Calculated properties

MoHfN2 (P-6m2), (11-20) slab, 4.4 Å thick film | DFT (PBE) | density of states within about 0.2 eV of the Fermi energy: 0.651 states/eV per atom
HgZnSTe (R3m), arsenic substituting for tellurium, 14.3% As-doped | DFT (PBE) | calculated energy separation between the highest filled and lowest empty states: 0.000 eV
alpha-cristobalite SiO2 (P41212), (100) surface, 7.6 Å film | HSE06@PBE | calculated minimum direct band gap: 7.504 eV; vs expt.: bulk SiO2 (P42/mnm): optical gap = 8.75 eV (single crystal, 290 K, optical absorption threshold)
SiC7 (P-43m) | HSE06 hybrid DFT | calculated largest eigenvalue gap in the neighborhood of the Fermi level: 3.758 eV | calculated energy separation between the highest filled and lowest empty states: 3.758 eV
Al2In2S5O (C2), (100) slab, 9.1 Å thick film | DFT (PBEsol) | E_vac − E_CBM: 4.62 eV
Ge2PBr (Pmn21) | r2SCAN meta-GGA (remark: doubtful: the k-points may have missed a band edge, or a crossing of bands) | calculated energy gap: 1.31 eV
Pb3SnTe2Se2, two-dimensional (2D) nanosheet | HSE06@PBE (remark: doubtful) | E_vac − E_CBM: 3.15 eV
4H-tin disulfide, two-dimensional (2D) nanosheet, 3L | DFT-LDA | calculated energy gap: 1.11 eV; vs expt.: bulk SnS2 (4-layer polytype, P63mc): band gap = 2.22 eV (optical absorption)
rock-salt vanadium carbide, (001) slab, 6.2 Å thick film | DFT (PBEsol) | density of states within about 0.2 eV of the Fermi energy: 0.574 states/eV per atom
MoWS2Te2 (P3m1) | PBE+D3(BJ) | calculated energy separation between the highest filled and lowest empty states: 0.000 eV
α-tungsten, (110) slab, 8.9 Å thick film | DFT (PBE) | density of states within about 0.2 eV of the Fermi energy: 0.716 states/eV per atom
WNi (P4/mmm), (110) slab, 7.5 Å thick film | DFT (PBEsol) | calculated energy gap: 0.00 eV
PbCl2-type barium iodide, (001) slab, 15.9 Å thick film | r2SCAN meta-GGA (remark: doubtful: it includes the strain energy of another functional's geometry) | γ_surf: 0.18 J/m^2
Nb2Mo2HfC5 (Imm2) | DFT (PBE) | mean atomic volume: 11.1 Å3/atom
tungsten mononitride (P63mc), (10-10) slab, 7.5 Å thick film | AM05 (remark: doubtful: the cells may differ in a second way, such as a distortion that only some of them made, so their differences needn't come from the stated change) | density of states within about 0.4 eV of the Fermi energy: 0.581 states/eV per atom
Ru2CaGe2 (I4/mmm) | DFT (PBE) | density of states within about 0.4 eV of the Fermi energy: 0.542 states/eV per atom
lead(II) oxide (P4/nmm), two-dimensional (2D) nanosheet, 4L | r2SCAN+rVV10 | ionization energy: 4.35 eV
PdPtSbSn (P3m1), (11-20) slab, 6.2 Å thick film | PET-OMAD-S (machine-learned potential) | γ_surf: 1.03 J/m^2
wurtzite zinc oxide (P63mc), (10-10) slab, 8.4 Å thick film | HSE06@PBE | calculated minimum direct band gap: 2.690 eV; vs expt.: bulk ZnO (P63mc): band gap = 3.37 eV (powder, 10 K, photoluminescence)
Si2CGe (P-4m2), (100) slab, 8.7 Å thick film | optB88-vdW (remark: doubtful: it includes the strain energy of another functional's geometry) | γ_surf: 1.02 J/m^2
Ti2Mo2CN (Imm2) | SevenNet-0 (machine-learned potential) | GH: 97.35 GPa | E_Hill: 252.5 GPa | polycrystalline Poisson's ratio ν (Hill average): 0.297 | speed of sound (longitudinal, polycrystalline): 7.014 km/s | transverse wave speed cT in a polycrystalline solid: 3.771 km/s | Debye temperature from elastic constants: 537.5 K
W2TaSi6 (C2/m), (100) slab, 7.9 Å thick film | DFT (PBEsol) | γ_surf: 2.53 J/m^2
pyrite copper disulfide, (001) slab, 5.7 Å thick film | DFT-LDA | calculated energy gap: 0.00 eV; vs expt.: bulk CuS2 (pyrite, Pa-3): band gap = 0 eV (a metal, no gap)
Mg2GeSiN4 (Pc), carbon substituting for nitrogen (site 2 of 4), 1 out of 16 | DFT (PBE) | net spin magnetisation per cell: 1 Bohr magnetons | maximum site-projected spin moment: 0.384 Bohr magnetons
AlB2-type hafnium diboride (P6/mmm) | DFT (PBEsol) | unit-cell parameter a: 3.127 Å | c: 3.448 Å | density: 11.38 g/cc | mean nearest-neighbour distance: 2.035 Å | Hf–neighbour distance averaged over the 12 closest atoms: 2.496 Å; vs expt.: a = 3.141 Å (hexagonal), density = 11.2 g/cm³ (hexagonal, theoretical density)
In2AsSb (P4mm), selenium substituting for arsenic (site 1 of 4), 1 out of 8 | DFT (PBE) | substitutional energy: -0.31 eV
Mg2AsI (R3m), (11-20) surface, 4.4 Å film | DFT (PBEsol) | mean nearest-neighbour distance: 2.563 Å | separation of the film's two opposite outermost atomic planes: 3.037 Å | minimum distance between any two atoms: 2.464 Å
NbZrCN (R3m), (11-20) slab, 8.0 Å thick film | r2SCAN meta-GGA (remark: doubtful: it includes the strain energy of another functional's geometry) | γ_surf: 2.97 J/m^2
SiGe (P3m1), (11-20) slab, H-terminated 4.0 Å slab | HSE06@PBE | calculated minimum direct band gap: 2.752 eV
PtMn3 (P63/mmc), (10-10) slab, 8.9 Å thick film | DFT-LDA (remark: doubtful) | mean nearest-neighbour distance: 2.330 Å | separation of the film's two opposite outermost atomic planes: 7.219 Å | minimum distance between any two atoms: 2.237 Å
In5P4Sb (I-4m2), (100) slab, 4.3 Å thick film | optB88-vdW | calculated energy gap: 1.05 eV
Ge2STe (Pm), (001) biaxial strain ε∥ = -1%, ordered-cell indexing | DFT (PBEsol) | calculated energy separation between the highest filled and lowest empty states: 0.000 eV